DFT results

YSc2Ga3N6 (space group Cm) (on the lattice of YSc2In3N6) was studied in LDA (remark: doubtful: a control may not isolate what it is meant to, or may not be quite as described), where its electron effective mass equals 0.21 m_e.
Within HSE06, NaB6C (space group #38) is found to have an electron effective mass of 0.35 m_e.
CH7N7O4 (space group #7) (biaxially strained by -0.75% in the (001) plane) was studied in r²SCAN+D3(BJ) (remark: doubtful), where its electron effective mass equals 6.35 m_e.
Within rVV10, C6H18Cl4P2Si (space group #14) (pressurized to 1 GPa) (remark: doubtful) is found to have an electron effective mass of 2.52 m_e.
HgBr3 (space group #5) was studied in PBEsol, where its electron effective mass equals 0.51 m_e.
Within HSE06, Sc2Se2Te (space group #71) (biaxially strained by +0.5% in the (001) plane) is found to have an electron effective mass of 0.53 m_e.
Within LDA, SnLa2MgO6 (space group #148) is found to have an electron effective mass of 0.92 m_e.
Within HSE06, TlKMg2Cs2Te4 (space group #8) is found to have an electron effective mass of 0.42 m_e.
Measurements on CdSe (F-43m) find an electron mass of 0.119 m_e (film, doped, 10.5 nm, 4.2 K, cyclotron resonance). Within r2SCAN, zinc-blende cadmium selenide (under uniaxial strain of +0.75% in the [111] direction) is found to have an electron effective mass of 0.09 m_e.
Within PBEsol, SrZnOTe (space group P63mc) is found to have an electron effective mass of 0.18 m_e.
Ag4Y4Se3STe4 (space group #6) was studied in PBEsol (remark: doubtful), where its electron effective mass equals 0.63 m_e.
Within r²SCAN+rVV10, C4H8N2S2 (space group #15) is found to have an electron effective mass of 1.00 m_e.
CuNCO (space group Cm) (+3.6% uniaxial strain along [010], other dimensions held) was studied in WC, where its electron effective mass equals 1.59 m_e.
In2Sc3YN6 (space group #38) (biaxially strained by -1.2% in the (001) plane) was studied in PBEsol (remark: doubtful), where its electron effective mass equals 0.36 m_e.
Within r2SCAN, Al7P2BiSb4 (space group #160) (remark: doubtful: the gap is so narrow that the bands may be inverted) is found to have an electron effective mass of 0.14 m_e.
Within GAM, FePSe (space group P21/c) (+1.5% uniaxial strain along [001], other dimensions held) (remark: doubtful: the gap is so narrow that the bands may be inverted) is found to have an electron effective mass of 2.19 m_e.
Within PBEsol, Zn2BaSi2O7 (space group #63) (shear strain of +4.5% between the [100] and [001] directions) is found to have an electron effective mass of 0.41 m_e.
Within r2SCAN, AgYSSe (space group #4) (pressurized to 2 GPa) is found to have an electron effective mass of 0.47 m_e.
Within PBEsol, ZrTlAg3S4 (space group #215) (biaxially strained by +1% in the (001) plane) is found to have an electron effective mass of 0.60 m_e.
Al4Ga3InSe8 (space group #156) was studied in BEEF-vdW, where its electron effective mass equals 0.68 m_e.
In2MgSe2S2 (space group #5) was studied in MS2, where its electron effective mass equals 0.20 m_e.
Al5PBi2Sb2 (space group I-4m2) was studied in N12, where its electron effective mass equals 0.05 m_e.
Within r2SCAN, ZnMgLi2Na2Te4 (space group #8) is found to have an electron effective mass of 0.20 m_e.
Al3AgAs2Se2 (space group #115) was studied in r²SCAN+D4, where its electron effective mass equals 0.17 m_e.
Within r2SCAN, InGa3Al4N8 (space group P3m1) (+2.25% uniaxial strain along [0001], other dimensions held) is found to have an electron effective mass of 0.31 m_e.
Measurements on unstrained CdS (wurtzite, P63mc) find an electron mass of 0.21 m_e (300 K). Within optB88-vdW, zinc-blende cadmium sulfide (under uniaxial strain of +1% in the [110] direction) is found to have an electron effective mass of 0.10 m_e.
C6H3F3 (space group #15) was studied in HSE06+D3, where its electron effective mass equals 3.05 m_e.
Cs3KRb2O6 (space group Imm2) was studied in r2SCAN, where its electron effective mass equals 0.62 m_e.
InLuO3 (space group #161) (cell parameters taken from LuBiO3) was studied in r2SCAN, where its electron effective mass equals 0.29 m_e.
TaBiBa2O6 (space group #25) (under uniaxial strain of -1% in the [010] direction) was studied in PBEsol (remark: doubtful), where its electron effective mass equals 1.13 m_e.
C3H5N9 (space group #2) (pressurized to 4.5 GPa) was studied in r²SCAN+D3(BJ)-ATM, where its electron effective mass equals 1.70 m_e.
Mg5TeSe4 (space group Immm) (+1% biaxial strain in the (100) plane) was studied in r2SCAN (remark: doubtful), where its electron effective mass equals 0.30 m_e.